When ordered Sc0.875Ga0.125N [Cmmm] is calculated with TM, the calculated smallest direct gap is 0.331 eV.
When ScZn3InO6 [R3m] (at 4 GPa) is calculated with GW (G0W0 from r²SCAN), the calculated smallest direct gap is 3.181 eV.
We ran HISS on BeAl2Te3Se [P1] (+3% uniaxial strain along [100]) and found that its calculated smallest direct gap is 2.707 eV.
When Mg3Hg2Te5 [R3m] is calculated with r²SCAN+SOC, the calculated smallest direct gap is 0.554 eV.
We ran HSE06@PBE on ordered Ga0.25Al0.75As [I-42m] and found that its calculated smallest direct gap is 2.088 eV. When Ga0.25Al0.75As (alloy, F-43m) is measured, the smallest direct gap is 2.42 eV (300 K, Schottky barrier photoresponse).
When orthorhombic SiS2 [Ibam] (+3% uniaxial strain along [100]) is calculated with rVV10 (remark: doubtful: it relaxed to a cell whose proportions differ from the given one's by over 8%), the calculated smallest direct gap is 2.726 eV.
We ran HSE06 hybrid DFT on CdScAsS [R3m] and found that its calculated smallest direct gap is 2.569 eV.
When N2SeS2O2 [C2/c] (at 0.5 GPa) is calculated with r²SCAN+D3(BJ), the calculated smallest direct gap is 1.665 eV.
When MgCdTe2 [P-4m2] (+2.4% biaxial strain in the (001) plane, other dimensions held) is calculated with evGW0@r²SCAN, the calculated smallest direct gap is 2.562 eV.
We ran WC on RbAgCdTe2 [I-4m2] (on the lattice of RbNaCdTe2) and found that its calculated smallest direct gap is 0.591 eV.
When monoclinic HfO2 [P21/c] (+3.38% shear strain between [001] and [010]) is calculated with DFT (PBEsol), the calculated smallest direct gap is 4.058 eV. Measurements on unstrained HfO2 (monoclinic, P21/c) find a smallest direct gap of 5.61 eV (powder, 300 K, diffuse reflectance).
When ZnV2O6 [Amm2] (at 4 GPa) is calculated with r²SCAN+D3(BJ), the calculated smallest direct gap is 1.914 eV. As measured, ZnV2O6 (C2/m) at ambient pressure has a smallest direct gap of 2.6 eV (powder, diffuse reflectance).